Compound, Space group, System, Theory, Result, lab value
Hf3C2N, Immm, -, r2SCAN, net spin moment 0.00 μB/atom, -
Ca2In2SeS4, #164, -, Boltzmann equation in r2SCAN+rVV10, "wave-like tunneling fraction of the lattice thermal conductivity at 300 K from the Boltzmann transport equation with r2SCAN 1.98 %; ratio of largest to smallest principal lattice thermal conductivity at 300 K from the phonon Boltzmann equation at the r²SCAN level 4.81; κ_lat along the lowest-conductivity axis (T = 300 K, BTE, r²SCAN) 2.05 W m⁻¹ K⁻¹; ⟨Γ/ω⟩ (phonon BTE, r2SCAN, 300 K) 1.41 %; directionally averaged κ_L at 300 K (r2SCAN, with vdW corrections for layers and chains) 7.25 W m⁻¹ K⁻¹", -
Zn2Ge2AsP3, #5, "temperature: 300, carriers: electrons, doping: 19", "AMSET, without screening, in r2SCAN with spin-orbit coupling", μ_n at 300 K from AMSET 703 cm2/V·s; AMSET-predicted Seebeck coefficient α at 300 K for 10¹⁹ cm⁻³ electron doping -306 μV K⁻¹, -
gallium aluminum oxide (Ga3AlO6), #148, -, r2SCANh, calculated energy band gap 5.24 eV, "Al0.5Ga1.5O3 (alloy, monoclinic beta, C2/m): band gap = 5.15 eV (film, XPS energy loss onset)"